Simulation summary

GeBi2Te4 [R-3m], -3% biaxial strain in the (0001) plane by LDA -> cell volume per atom 29.7 Å^3/atom; vs experimental value: unstrained GeBi2Te4 (R-3m): volume 29.61 Å³/atom (diffraction)
Hg2PBr [No. 166] by GGA-PBE -> cell volume per atom 25.0 Å^3/atom